Simulation summary

WC run on ZrNi₄As₂ (No. 136) (remark: doubtful: it includes the strain energy of another functional's geometry) finished: ΔHf = -0.55 eV atom⁻¹
PET-MAD-S 1.6 (machine-learned potential) run on IrPtSi₂(100) (No. 31), 3.5 Å thick film finished: surface formation energy = 1.48 J m⁻²
PBEsol run on Fe₃CoNi₂(010) (No. 12), 3.6 Å thick film (remark: doubtful: it includes the strain energy of another functional's geometry) finished: surface formation energy = 3.01 J m⁻²
WC run on Ba (barium metal) (No. 225), (111)-oriented surface, 10.7 Å thick film finished: theoretical energy band gap = 0.00 eV; vs lab value: bulk Ba (Im-3m): band gap = 0 eV (a metal, no gap)
PBEsol run on ordered YTa₀.₅Nb₀.₅O₄ (No. 5), neutral O vacancy (V_O) (site 1 of 4), simulation box of 24 atoms finished: mean radial shift ⟨Δr⟩ of the defect's first neighbours (negative if inward) = 0.013 Å, greatest distance moved by any host atom = 0.088 Å
LDA run on Mg2SSe (R3m) finished: theoretical energy band gap = 2.63 eV
PET-OMat-S (machine-learned potential) run on Zr₄CAs₄ (No. 139) finished: lowest optical phonon frequency at Γ (imaginary shown as negative) = 23.53 cm^-1
PBE run on FeCoB(010) (No. 46), 10.1 Å thick film finished: net spin moment = 1.11 μB per atom
PBE+D3(BJ) run on NbO2 (P63/mmc), sheet, 3 layers finished: mean nearest-neighbour (NN) spacing = 2.076 Å, out-of-plane distance between the outermost atoms = 12.12 Å, mean layer spacing = 4.884 Å
PBE run on Ti₂NbVO₈ (No. 71) finished: mean interatomic distance between niobium and its 6 nearest neighbouring atoms = 1.999 Å
SevenNet-l3i5 (machine-learned potential) run on Sn₅SiC₆ (No. 157) finished: incompressibility = 121 GPa
LDA run on PbGe(110) (No. 216), 11.4 Å thick film (remark: doubtful) finished: electronic density of states near the Fermi level (within about 0.2 eV) = 0.205 states/eV per atom